zirconium nickel oxide (Zr2Ni3O8) (#15) by PBE+U → average volume per atom 11.0 Å³ per atom
B2 NiAl (Pm-3m), at 12 GPa by MEAM (force field) → average volume per atom 11.2 Å³ per atom; vs measured: NiAl (Pm-3m) at ambient pressure: volume = 11.96 Å³/atom (diffraction)
TiSi4C5 (#160), (0001) biaxial strain, ε = +1% by GFN1-xTB (tight binding) → average electron effective mass 1.67 m_0
indium gallium zinc oxide (InGaZnO4) (#160), (0001) biaxial strain, ε = -2% by PBEsol (remark: doubtful) → directionally averaged hole effective mass (harmonic mean) 1.063 m_0
InGaAlAs3 (Imm2) by PBE+rVV10L → theoretical smallest direct gap 0.249 eV
cubic AgRb2SbCl6, (111) biaxial strain, ε = +1.2% by PBEsol → average volume per atom 29.2 Å³ per atom
cubic AlLaO3 (#221), +3% biaxial strain parallel to (110), zero out-of-plane strain by PBEsol → theoretical smallest direct gap 3.258 eV; vs measured: unstrained AlLaO3 (perovskite, R-3c): band gap = 5.6 eV
RhCuAl intermetallic (#156), external pressure of 9 GPa by rev-vdW-DF2 → average volume per atom 13.0 Å³ per atom
ThAsTe (#129) by PBEsol → bulk modulus K 84 GPa
rutile MoO2 (#136), +3.6% [001] uniaxial strain, lateral dimensions fixed by CHGNet 0.3.0 (machine-learned potential) → strain energy per atom 11.26 meV atom⁻¹, σ_uniaxial (tensile > 0) 7.841 GPa
tantalum platinum silicide (Ta5Pt3Si8) (#6) by LDA → density of electronic states g(E) within roughly 0.4 eV on either side of the Fermi level 0.399 states/eV per atom
ordered Mg0.5Zn0.5Se (#156), +1.6% biaxial strain parallel to (0001), zero out-of-plane strain by PET-MAD-S 1.6 (machine-learned potential) → strain energy per atom 4.640 meV atom⁻¹, average in-plane normal stress (+ tensile, − compressive) 1.829 GPa
KFeBr4 (P4/mmm) by r2SCAN → magnetic moment per atom 0.00 μB per atom
Ga5PAs4 (I-4m2), on the lattice of Al5PAs4 by PBEsol → nearest-neighbor distance averaged over all atoms 2.436 Å, avg. NN distance at the Ga site (4 neighbors) 2.442 Å
1T-HfSe2 (P-3m1) by PBE+D3(BJ) → elastic constant C33 46.44 GPa, elastic constant C44 14.38 GPa, Voigt-Reuss-Hill Poisson ratio ν_VRH 0.204
ordered HfS0.5SeTe0.5 (#156), (0001) biaxial strain, ε = -2.4% by PBE+D3(BJ) → average volume per atom 23.6 Å³ per atom
PtAgCuAl intermetallic (#47), uniaxial strain ε = -0.8% along [010] by r2SCAN → longest Pt–neighbour distance in the first coordination sphere 2.838 Å, ⟨ε_⊥⟩ 0.409 %
Li2Si2O5 (#37) by SevenNet-0+D3(BJ) (machine-learned potential) → average volume per atom 11.3 Å³ per atom; vs measured: volume = 11.23 Å³/atom (293 K, diffraction)
ordered Hf0.25Ti0.75O2 (#12) by PBE → frequency of the lowest Γ-point optical mode (negative values denote imaginary frequencies) -185.2 cm-1
europium strontium sulfide (EuSrS2) (#123) by PBE → calculated density 4.749 g/cm^3, nearest-neighbor distance averaged over all atoms 2.981 Å, lattice parameter a 4.216 Å, c 5.974 Å, avg. NN distance at the S site (6 neighbors) 2.983 Å
potassium rhenium bromide (K2ReBr6) (#225), in the unit cell of K2ReCl6 by PBE → bulk modulus K 31 GPa
bismuth sulfide (BiS) (#225) by LDA → density of electronic states g(E) within roughly 0.2 eV on either side of the Fermi level 0.709 states/eV per atom, average Fermi velocity 8.900 10⁵ m/s
Se (P3121) by LDA → calculated density 5.695 g/cm^3, nearest-neighbor distance averaged over all atoms 2.451 Å, lattice parameter a 3.942 Å, c 5.133 Å, avg. NN distance at the Se site (2 neighbors) 2.451 Å; vs measured: a = 4.35, c = 4.95 Å (286 K); Se (β, P21/c): density = 4.8 g/cm³
PbSi2S (Cm) by LDA → average volume per atom 23.2 Å³ per atom